Computed values

intermetallic AgPdZn$_{2}$ (P4/mmm, No. 123) / rSCAN / density of states within about 0.2 eV of the Fermi level: 0.313 states/eV per atom
intermetallic MgPt$_{6}$Cu (Fm$\bar{3}$m, No. 225) / r²SCAN / energy of formation: -0.37 eV per atom
intermetallic BaPtZn$_{3}$ (I4mm, No. 107) / PBEsol / resistivity times mean free path, ρλ (in the basal plane): 11.28 10⁻¹⁶ Ω m² / resistivity times mean free path, ρλ (along c): 20.96 10⁻¹⁶ Ω m² / Poisson's ratio (Hill average): 0.365 / longitudinal speed of sound in a polycrystal: 3.237 km/s / transverse speed of sound in a polycrystal: 1.490 km/s / elastic Debye temperature: 182.3 K
Ga$_{2}$Se$_{2}$Te (I4$_{1}$md, No. 109), +4.5% biaxial strain in the (100) plane, other dimensions held / PBEsol (remark: without LO-TO splitting) / top optical phonon: 272 cm⁻¹
hexagonal magnesium boron nitride / r2SCANh / theoretical band gap: 2.51 eV
zircon-type scandium vanadate (I4$_{1}$/amd, No. 141) / HSE06 / volume: 11.7 Å³ per atom [measured: volume = 11.72 Å³/atom (diffraction)]
zinc-blende magnesium telluride / rSCAN / theoretical smallest direct gap: 3.011 eV [measured: band gap = 3.6 eV]
ZnMg$_{5}$S$_{2}$Te$_{4}$ (P3m1, No. 156), -1.2% biaxial strain in the (0001) plane / r²SCAN / volume: 28.6 Å³ per atom